First-principles data

crystal  symmetry  system  theory  remark  calculated E_g (direct) [eV]  measured
tetragonal TaO2Cl  P4/mmm, tetragonal  -  GW (G0W0 from PBE)  -  3.242  -
orthorhombic Ta3N5  Imm2, orthorhombic  (001)-plane biaxial strain: +3%, cell clamped out of plane  GLLB-SC  -  2.766  -
orthorhombic Ga2AlAs3  Imm2, orthorhombic  ε_[010] = -0.8%, uniaxial  HSE06@PBE  -  1.366  -
Bi2Se3  Pnma  at 3 GPa  HSE06  -  1.279  Bi2Se3 (quintuple-layer structure, R-3m) at ambient pressure: band gap = 0.3 eV (ARPES)
CdZnAl4O8  F-43m  at 20 GPa  HSE06@PBE  -  5.542  -
Ga6AlP3As4  R3m  -1% biaxial strain in the (0001) plane  PBEsol  -  1.032  -
HfTiO4  I-4m2  +2% biaxial strain in the (001) plane, other dimensions held  HSE06  -  3.921  -
orthorhombic PbS  Cmcm, orthorhombic  using the SnS cell parameters  r2SCAN+rVV10  doubtful  1.478  unstrained PbS (rocksalt, Fm-3m): smallest direct gap = 0.41 eV (300 K, direct)